Computed values

Compound & Symmetry & Case & Functional & Remark & Result & lab value \\
\hline
cubic Sc$_{4}$Ni$_{3}$PdSb$_{4}$ & No. 215 & - & PET-OMAD-S (machine-learned potential) & - & volume 19.0 Å³ per atom & - \\
tetragonal PbZnSe$_{2}$ & No. 115 & - & PET-MAD-S 1.6 (machine-learned potential) & - & volume 30.2 Å³ per atom & - \\
rock-salt CaS & Fm-3m & - & DFT-PBE & - & shear modulus (Hill average) 39.43 GPa; Young's modulus (Hill average) 96.19 GPa; elastic constant C11 123.8 GPa; elastic constant C12 23.90 GPa; elastic constant C44 33.65 GPa; Poisson's ratio (Hill average) 0.220 & - \\
delta′-NbN & P63/mmc & -2.4% biaxial strain in the (0001) plane & DFT-PBEsol & - & resistivity at 300 K 14.9 μΩ cm & unstrained NbN (fcc, Fm-3m): resistivity 78 μΩ cm \\
GeSiC2 & R3m & - & AM05 & - & calculated band gap 0.35 eV & - \\
rocksalt LiBr & - & - & GW (G0W0@PBE) & - & calculated band gap 7.32 eV & band gap 7.95 eV (NaCl structure) \\
antiperovskite Sc3BIn & Pm-3m & - & DFT-PBEsol & - & bulk modulus 82 GPa & - \\
antifluorite Na$_{2}$Se & - & biaxially strained by -2% in the (110) plane & HSE06@PBE & - & calculated smallest direct gap 2.972 eV & - \\
AlCu & R-3m & - & MACE-MPA-0 (machine-learned potential) & - & volume 13.7 Å³ per atom & AlCu (C2/m): volume 14.03 Å³/atom (diffraction) \\
AuCu3-type LaTl$_{3}$ & - & - & r2SCAN+rVV10 & - & density of states within about 0.2 eV of the Fermi level 0.514 states/eV per atom; mean Fermi velocity 6.635 10⁵ m/s & - \\
tetragonal AlBP$_{2}$ & No. 115 & - & DFT-PBEsol & - & volume 15.7 Å³ per atom & - \\
tetragonal TaMo & No. 129 & - & DFT-PBE & doubtful: it includes the strain energy of another functional's geometry & energy of formation -0.13 eV per atom & - \\
Zr2RuC & P63/mmc & - & RPBE & doubtful: it includes the strain energy of another functional's geometry & energy of formation -0.49 eV per atom & - \\
cubic AlAs & - & biaxially strained by -0.75% in the (001) plane & GW (G0W0@PBE) & - & calculated band gap 1.96 eV & unstrained AlAs (F-43m): band gap 2.16 eV \\
HfTi2C3 & P-3m1 & - & WC & - & energy of formation -0.90 eV per atom & - \\
wurtzite HgSe & No. 186 & - & DFT-PBEsol & - & shear modulus (Hill average) 13.99 GPa; Young's modulus (Hill average) 38.44 GPa; elastic constant C11 71.07 GPa; elastic constant C12 45.11 GPa; elastic constant C13 36.16 GPa; elastic constant C33 81.51 GPa & HgSe (F-43m): shear modulus 14.8 GPa (isotropic average of measured elastic constants) \\